DFT (PBEsol) predicts that Mn$_3$IrN (Pm-3m, No. 221) (remark: doubtful) has a density of electronic states g(E) within roughly 0.2 eV on either side of the Fermi level of 1.280 states/eV per atom.
DFT (PBEsol) gives CdTi$_2$SnO$_6$ (R3, No. 146) (+3.6% shear strain between [0001] and [11-20]) a mean nearest-neighbour distance of 1.960 Å, a minimum first-shell distance around Ti of 1.880 Å and a distance from Ti to its farthest first-shell neighbor of 2.106 Å.
rev-vdW-DF2 gives MoTeO$_6$ (Pmn2$_1$, No. 31) (+1% biaxial strain in the (010) plane) a distance from Te to its farthest first-shell neighbor of 2.013 Å and a strain perpendicular to the (010) plane of -1.146 %.
MACE-MPA-0+D3(BJ) (machine-learned potential) predicts that Lu$_4$S$_5$O (Cm, No. 8) (remark: without LO-TO splitting) has a highest optical phonon frequency at Γ of 528 cm-1.
PET-OMat-S (machine-learned potential) gives SrMg2CdH8 (P-3m1) a lowest Γ-point phonon frequency excluding acoustic modes (imaginary reported as negative) of -558.4 cm-1.
DFT (r2SCAN) gives cubic Laves phase CaPd$_2$ a lowest Γ-point phonon frequency excluding acoustic modes (imaginary reported as negative) of 67.43 cm-1.
DFT (PBE) gives ScLiSn (F-43m, No. 216) a lowest Γ-point phonon frequency excluding acoustic modes (imaginary reported as negative) of 161.6 cm-1.
SevenNet-l3i5 (machine-learned potential) gives Zr$_6$AlSb (C2/m, No. 12) (+1% biaxial strain in the (001) plane) a cell volume per atom of 22 Å3/atom.
DFT (LDA) predicts that CdMgBr$_2$I$_2$ (Pmm2, No. 25) has a cell volume per atom of 34 Å3/atom.
DFT (PBE) gives MgCdS2 (P4/mmm) (remark: doubtful: it includes the strain energy of another functional's geometry) an E$_{form}$ of -1.0 eV/atom.
DFT (PBEsol) predicts that Fe$_2$CoNi$_2$ (I4mm, No. 107) has a density of electronic states g(E) within roughly 0.2 eV on either side of the Fermi level of 0.905 states/eV per atom, an electron spin polarization in an energy window around E$_F$ of -52.44 % and a largest single-site spin moment (m$_{max}$) of 2.511 μ_B.
Experiment gives RuO4 (monoclinic, C2/c) at ambient pressure a density of 3.29 g/cm³ (relative density). r2SCAN+D3(BJ) gives RuO$_4$ (ruthenium tetroxide) (C2/c, No. 15) (at 6 GPa) a lattice parameter along the a axis of 8.634 Å, a lattice parameter b of 4.025 Å, a unit-cell edge length c of 7.780 Å, a calculated density of 4.540 g/cm3 and a change in cell volume of -17.02 %.
DFT (PBEsol) predicts that LiMnS2 (R-3m) (remark: not the ground state) has a density of electronic states g(E) within roughly 0.2 eV on either side of the Fermi level of 0.448 states/eV per atom, a mean magnitude of the group velocity on the Fermi surface of 3.418 10⁵ m/s, an electron spin polarization in an energy window around E$_F$ of 75.82 % and a largest single-site spin moment (m$_{max}$) of 3.695 μ_B.
DFT (PBE) predicts that GaAl$_2$NAs$_2$ (P3m1, No. 156) has an E$_{form}$ of -0.3 eV/atom.
DFT (PBEsol) predicts that NiCu$_2$Sn (P-6m2, No. 187) (on the lattice of AgCu2Sn) has a density of electronic states g(E) within roughly 0.2 eV on either side of the Fermi level of 0.666 states/eV per atom and a mean magnitude of the group velocity on the Fermi surface of 5.157 10⁵ m/s.
DFT (r2SCAN) predicts that Sn$_2$Si$_3$CGe$_4$ (Imm2, No. 44) has a lattice parameter along the a axis of 3.879 Å, a lattice parameter b of 3.938 Å, a unit-cell edge length c of 27.99 Å, a calculated density of 4.848 g/cm3 and a mean nearest-neighbour distance of 2.361 Å.
DFT (LDA) predicts that an ultrathin sheet of CuSnO$_2$ has a density of electronic states g(E) within roughly 0.2 eV on either side of the Fermi level of 0.236 states/eV per atom and an average in-plane Young's modulus of the sheet of 63.97 N/m.
PBE+D3(BJ) gives La$_5$Pb$_3$Br (P6$_3$/mcm, No. 193) (remark: doubtful: it includes the strain energy of another functional's geometry) an E$_{form}$ of -0.9 eV/atom.
DFT (PBEsol) gives CaPbZr$_2$O$_6$ (Pmm2, No. 25) an E$_{form}$ of -2.9 eV/atom.
DFT (LDA) gives Ba$_2$TiRuO$_6$ (P4/mmm, No. 123) (-0.5% biaxial strain in the (001) plane) (remark: doubtful) a net magnetic moment μ of 0.0 Bohr magnetons per atom.
DFT (PBEsol) predicts that Ni3Fe (R-3m) has a lattice parameter along the a axis of 2.458 Å, a unit-cell edge length c of 24.19 Å, a calculated density of 9.130 g/cm3, a mean nearest-neighbour distance of 2.458 Å, a minimum first-shell distance around Fe of 2.458 Å and a distance from Fe to its farthest first-shell neighbor of 2.463 Å.
revTPSS gives ZrTi$_3$O$_8$ (Immm, No. 71) a directionally averaged hole effective mass (harmonic mean) of 2.242 m0.
DFT (PBEsol) gives Os$_2$FeSn (Fm-3m, No. 225) a lattice parameter along the a axis of 6.184 Å, a calculated density of 15.59 g/cm3 and a mean nearest-neighbour distance of 2.678 Å.
PET-OMat-S (machine-learned potential) predicts that WMo$_3$Te$_8$ (Pmm2, No. 25) (remark: doubtful: it includes the strain energy of another functional's geometry) has an E$_{form}$ of -0.2 eV/atom.
PBE+D3(BJ) gives GaAl$_2$ (I4/mmm, No. 139) a mean magnitude of the group velocity on the Fermi surface of 13.16 10⁵ m/s.
Stillinger-Weber (force field) predicts that Zn$_4$SSe$_3$ (Cm, No. 8) has a cell volume per atom of 22 Å3/atom.
DFT (PBE) predicts that EuCaMn4P4 (P2/m) (+1.6% biaxial strain in the (001) plane) has a cell volume per atom of 17 Å3/atom.
In the lab, AgIn2 (I4/mcm) shows a volume of 22.17 Å³/atom (diffraction). r2SCAN+rVV10 predicts that AgIn$_2$ (R-3m, No. 166) has a cell volume per atom of 22 Å3/atom.
GFN1-xTB (tight binding) gives InGa5As5Sb (P3m1) a single-crystal elastic constant C44 of 19.64 GPa, a Poisson's ratio (Voigt–Reuss–Hill average) of 0.314, a Vickers hardness H$_V$ from an empirical formula of 3.741 GPa, a longitudinal sound velocity v$_l$ (polycrystalline) of 4.151 km s⁻¹, a polycrystalline shear wave velocity of 2.160 km s⁻¹ and a Debye temperature from elastic constants of 246.1 K.
MACE-MPA-0 (machine-learned potential) gives RbPbI$_3$ (rubidium lead iodide) (Pm-3m, No. 221) (at 2 GPa) a cell volume per atom of 47 Å3/atom.
DFT (PBE) gives Cs$_2$FI (R-3m, No. 166) (at 6 GPa) a change in cell volume of -22.78 %.
GW (G₀W₀@PBEsol) gives layered alpha-lithium aluminate (+1.2% biaxial strain in the (0001) plane) a calculated energy gap of 8.9 eV.